First-principles data

r2SCAN meta-GGA run on tetragonal Ru11Co5 [P4/mmm, no. 123] finished: calculated energy gap = 0.00 eV
HSE06 hybrid DFT run on alpha-ZnP2O6 [C2/c, no. 15] finished: calculated energy gap = 7.15 eV
r2SCAN meta-GGA run on orthorhombic OsMnDy [Imma, no. 74] (remark: 4f levels left out) finished: calculated energy gap = 0.00 eV
HSE06 hybrid DFT run on orthorhombic AgCsSe4 [P2_12_12_1, no. 19] finished: calculated energy gap = 2.06 eV [measured: band gap 1.63 eV (optical diffuse reflectance)]
r²SCAN+rVV10 run on ZnAl(HAsO4)(AsO4)·2H2O [P21], no spin finished: calculated energy gap = 4.10 eV
HSE06 hybrid DFT run on triclinic Mo2Na2O7 [P-1, no. 2] finished: calculated energy gap = 4.67 eV
r2SCAN meta-GGA run on orthorhombic Al2Fe3La [Cmmm, no. 65] finished: calculated energy gap = 0.00 eV
an optimally tuned hybrid with spin-orbit coupling run on USb2O6 [C2/m] finished: calculated energy gap = 3.49 eV
HSE06 hybrid DFT run on monoclinic ZnCu2SiTe2S2 [C2, no. 5] finished: calculated energy gap = 1.74 eV
r2SCAN meta-GGA run on tetragonal Tl3Sr5 [I4/mcm, no. 140] finished: calculated energy gap = 0.00 eV
r2SCAN meta-GGA run on SrPdCd4 [Pmma] finished: calculated energy gap = 0.00 eV
r²SCANh run on tetragonal ordered ZnGa1.875Al0.125GeN4 [I-4, no. 82] finished: calculated energy gap = 2.97 eV
r²SCAN+rVV10 run on tetragonal Ta3S2 [I4/mmm, no. 139] finished: calculated energy gap = 0.00 eV
HSE06 hybrid DFT run on triclinic V24Al7SbO72 [P-1, no. 2] finished: calculated energy gap = 2.04 eV
HSE06 hybrid DFT run on rhombohedral SnBaF6 [R-3, no. 148] finished: calculated energy gap = 7.87 eV
r2SCAN meta-GGA run on monoclinic Ga8Cu7KO16 [C2/m, no. 12] finished: calculated energy gap = 1.32 eV
r2SCAN meta-GGA run on monoclinic MgCaF4 [P2_1/c, no. 14] finished: calculated energy gap = 8.18 eV
r2SCAN meta-GGA run on orthorhombic Zn5Au3Sr2 [Ibam, no. 72] finished: calculated energy gap = 0.00 eV
HSE06 hybrid DFT run on ZnPdF6 [R-3] finished: calculated energy gap = 3.87 eV
HSE06 hybrid DFT run on tetragonal ZnBa2Ge2S7 [P-42_1m, no. 113] finished: calculated energy gap = 2.89 eV
G0W0 with spin-orbit coupling run on BiOS [Cmce] finished: calculated energy gap = 0.62 eV
HSE06 hybrid DFT run on TaAsO4 [Pnna] finished: calculated energy gap = 4.27 eV
HSE06 hybrid DFT run on monoclinic Sc15PdZn8O32 [C2/m, no. 12] finished: calculated energy gap = 2.42 eV
HSE06 hybrid DFT run on monoclinic In24As7PO56 [C2, no. 5] finished: calculated energy gap = 2.53 eV